First-principles data

barium lead magnesium oxide Ba₃Pb₂MgO₈ in Pm | r2SCAN meta-GGA | enthalpy of formation: -2.08 eV per atom
intermetallic Co₄In₃Sn in R3̄m | r2SCAN meta-GGA | largest atom-resolved magnetic moment: 0.99 μB | net magnetization: 0.31 T | Fermi-level spin polarization magnitude: 12 % | lowest energy among non-FM spin configurations, referenced to FM: 6 meV per magnetic atom
Ti5Ge3 in P63/mcm | DFT (PBEsol) | computed energy gap: 0.00 eV [measured: band gap 0 eV (metallic, no gap)]
GdRh2 in Fd-3m | r2SCAN meta-GGA | magnetic moment per atom: 2.34 μB per atom [measured: saturation moment per atom 2.27 μB (cubic Laves)]
Y₂ZnSe₄ spinel, (210)-oriented surface | r2SCAN meta-GGA | surface energy per unit area: 0.63 J/m²
intermetallic CaAuBi in F4̄3m | r2SCAN+rVV10 | atomic volume: 27.0 Å^3/atom [measured: volume 26.80 Å³/atom (diffraction)]
Dy₂TeS₂ in Pnma | a search for surface states (r2SCAN) (remark: 4f levels left out) | computed part of the energy gap Eg taken up by surface states: 0.33 eV | computed intrusion of filled surface bands into the bulk gap: 0.33 eV | computed intrusion of empty surface bands into the bulk gap: 0.00 eV
stannite Ag₂CdGeSe₄ | r2SCAN meta-GGA | shear modulus μ: 14 GPa | E-modulus: 39 GPa
bismuth telluride BiTe₂ in C2/m | r2SCAN+rVV10 | enthalpy of formation: -0.17 eV per atom
orthoferrite TmFeO₃, (121)-oriented surface | r2SCAN+U | ΔE_H* (anion site): -1.35 eV
MoTeSe in P63mc | rev-vdW-DF2 | ρ: 7.35 g/cm3 | energy above the convex hull of competing phases: 21 meV per atom
yttrium indium germanide Y₂InGe₂ in P4/mbm | r2SCAN meta-GGA | shear modulus μ: 36 GPa | E-modulus: 92 GPa
intermetallic W₃₁Cd in Fm3̄m, (111)-oriented surface | r2SCAN meta-GGA | surface energy per unit area: 3.48 J/m²
intermetallic Pt₂InBi in P6̄m2, (112̄0)-oriented surface | r2SCAN meta-GGA | surface energy per unit area: 0.91 J/m²
intermetallic Cu₆Au in R3̄m | r2SCAN meta-GGA | magnetic moment per atom: 0.00 μB per atom
SrPd2As2 in I4/mmm | r2SCAN+rVV10 | shear modulus μ: 40 GPa | E-modulus: 104 GPa